First-principles data

According to DFT-HSE06, Cs2Ir3Sb3 in P63/mcm has a calculated band-gap energy of 1.20 eV.
According to DFT-HSE06, GeSe in Pmmn has a calculated band-gap energy of 0.82 eV. In the lab, GeSe (Pnma) shows a band gap of 1.2 eV (optical).